crystal & symmetry & system & experimental value & method & remark & result \\
\hline
tetragonal ScInN$_2$ & I4$_1$/amd & (001) biaxial strain, ε = +0.75% & - & HSE06 & - & theoretical band gap 2.5 eV \\
orthorhombic Sr$_2$IrPtGe$_6$ & Amm2 & - & - & HSE06 & - & formation energy -0.6 eV/atom \\
VWSe2Te2 & P3m1 & - & - & r2SCAN+rVV10 & - & volume 23 Å³/atom \\
rhombohedral RbNa$_2$YCl$_6$ & R3 & - & - & r²SCAN & - & formation energy -2.4 eV/atom \\
FeSc3N & Pm-3m & - & - & r²SCAN & - & formation energy -0.8 eV/atom \\
rhombohedral Y$_2$ZnGeO$_6$ & R3 & - & - & LDA & - & formation energy -2.9 eV/atom \\
tetragonal KNaLi$_2$Se$_2$ & P4mm & with the lattice vectors of KNaLi$_2$S$_2$ & - & DD-r2SCANH & - & theoretical smallest direct gap 4.420 eV \\
trigonal lithium hexafluoroplumbate & P$\bar{3}$1m & - & - & vdW-DF2 & - & shear modulus (Hill average) 32.86 GPa; Young's modulus (Hill average) 82.97 GPa; elastic constant C11 93.88 GPa; elastic constant C12 32.46 GPa; elastic constant C13 43.56 GPa \\
tetragonal Si$_5$C & I$\bar{4}$m2 & (001) biaxial strain, ε = +0.75% & - & GFN1-xTB (tight binding) & - & density of states within about 0.2 eV of the Fermi level 0.058 states/eV per atom; energy relative to the unstrained cell 1.026 meV/atom; mean in-plane stress, positive in tension 1.310 GPa \\
orthorhombic Sc$_4$AsSe$_3$ & Cmmm & +3% (001) biaxial strain, out-of-plane dimension fixed & - & r²SCAN & without LO-TO splitting & highest zone-center phonon frequency 245 cm-1 \\
monoclinic TaNb$_2$Te$_6$H$_3$ & Cm & - & - & r2SCAN+D3(BJ) & - & volume 20 Å³/atom \\
tetragonal Ta$_2$W & I4/mmm & - & - & r2SCAN+SOC & - & density of states within about 0.2 eV of the Fermi level 0.910 states/eV per atom; mean Fermi velocity 5.200 10⁵ m/s \\
rhombohedral indium & R$\bar{3}$m & - & - & PET-OMat-S (machine-learned potential) & without LO-TO splitting & highest zone-center phonon frequency 167 cm-1 \\
ZrTiPt2Si2 & P-4m2 & -4.5% biaxial strain in the (001) plane, other dimensions held & - & PET-OMAD-S (machine-learned potential) & - & lowest optical phonon at the zone centre (negative if imaginary) 107.9 cm⁻¹ \\
zinc-blende cadmium telluride & F$\bar{4}$3m & +1.6% [110] uniaxial strain & unstrained CdTe (F-43m): highest zone-centre phonon = 141 cm⁻¹ (Raman scattering) & MACE-MPA-0 (machine-learned potential) & without LO-TO splitting & highest zone-center phonon frequency 124 cm-1 \\
YTiP2 & R-3m & - & - & PET-MAD-S 1.6 (machine-learned potential) & - & bulk modulus 103 GPa \\
orthorhombic SrMnIrAs$_2$ & F222 & - & - & GGA-PBEsol & - & density of states within about 0.4 eV of the Fermi level 0.536 states/eV per atom; shear modulus (Hill average) 32.30 GPa; Young's modulus (Hill average) 86.04 GPa; highest zone-centre vibration of the computed cell 272.9 cm⁻¹; largest spin moment on one atom 2.425 μB; Poisson's ratio (Hill average) 0.332 \\
hexagonal YZn$_2$ & P$\bar{6}$2m & - & YZn2 (Imma): formation enthalpy = -143.8 kJ/mol (powder, 298 K, zinc vapour pressure by dew point) & SCAN+rVV10 & - & formation energy -0.5 eV/atom \\
tetragonal ZrSe & P4/nmm & - & - & HSE06 & - & volume 20 Å³/atom \\
cubic cobalt distannide & Fm$\bar{3}$m & - & - & r²SCAN & - & lattice constant a 6.141 Å; density 8.502 g/cm³; mean distance to the nearest neighbour 2.659 Å; shortest distance from Sn to its first shell of neighbours 2.659 Å; longest distance from Sn to its first shell of neighbours 2.659 Å \\
orthorhombic TaRuIrRh & Pmmm & - & - & PET-OMat-S (machine-learned potential) & - & shear modulus (Hill average) 153.2 GPa; Young's modulus (Hill average) 387.6 GPa; Poisson's ratio (Hill average) 0.265; longitudinal speed of sound in a polycrystal 5.452 km/s; transverse speed of sound in a polycrystal 3.083 km/s; elastic Debye temperature 415.2 K \\
tetragonal FrLiCuPo$_2$ & I$\bar{4}$m2 & - & - & PET-MAD-S 1.6 (machine-learned potential) & doubtful: it relaxed to a cell whose proportions differ from the given one's by over 8% & formation energy -0.6 eV/atom \\
tetragonal Cs$_2$CdH$_4$ & I4/mmm & - & - & PET-MAD-S 1.6+D3(BJ) (machine-learned potential) & - & shear modulus (Hill average) 11.44 GPa; Young's modulus (Hill average) 28.80 GPa; elastic constant C11 35.80 GPa; elastic constant C12 11.02 GPa; elastic constant C13 11.75 GPa; elastic constant C33 38.52 GPa \\
CsCl-type RhZr & - & - & - & AM05 & - & density of states within about 0.2 eV of the Fermi level 0.926 states/eV per atom; mean Fermi velocity 5.637 10⁵ m/s \\